Crystal & Symmetry & Case & Method & Cell volume per atom [A^3/atom] & experiment \\
\hline
SrAuSb & #216 & - & MACE-MPA-0 (machine-learned potential) & 29 & SrAuSb (P63/mmc): volume = 27.40 Å³/atom (diffraction) \\
BaAs2 & C2/c & - & DFT (PBEsol) & 28 & BaAs2 (Pc): volume = 28.99 Å³/atom (diffraction) \\
Zr₄AgCu & #65 & - & MACE-MPA-0 (machine-learned potential) & 21 & - \\
MgGeN₂ & #166 & +1.5% (101̄0) biaxial strain & DFT (PBEsol) & 10 & - \\
NiAs-type BeTe & P63/mmc & - & DFT (r2SCAN) & 19 & - \\
Bi3Sb3WO12 & R3 & - & AM05 & 15 & - \\
hexagonal TiB₂ & - & -1.2% (101̄0) biaxial strain & HSEsol & 8 & unstrained TiB2 (P6/mmm): volume = 8.55 Å³/atom (diffraction) \\
Cs₂WO₂S₂ & #15 & - & DFT (r2SCAN) & 29 & - \\
BeCd₂O₃ & #44 & -2.4% (001) biaxial strain & MS1 & 12 & - \\
Ba₆TiO₈ & #225 & - & DFT (r2SCAN) & 20 & - \\
BSi₂As & #122 & - & vdW-DF3-opt2 & 16 & - \\
GaB₂As₂Sb & #119 & - & DFT (LDA) & 17 & - \\